Simulation summary

NbS2F2 (P-1, No. 2) / HSE06+D3(BJ) / bulk elastic modulus: 47 GPa
Zr2NiZn (P4/mmm, No. 123) / SevenNet-0 (machine-learned potential) / bulk elastic modulus: 131 GPa
NiSi (Pmmn, No. 59) / DFT-PBEsol / bulk elastic modulus: 190 GPa [lab value: bulk modulus = 162 GPa (powder, 300 K, diamond anvil cell XRD to 44 GPa)]
ordered SiS0.5Te0.5Se (Cm, No. 8) / PET-OMAD-S+D3(BJ) (machine-learned potential) / bulk elastic modulus: 18 GPa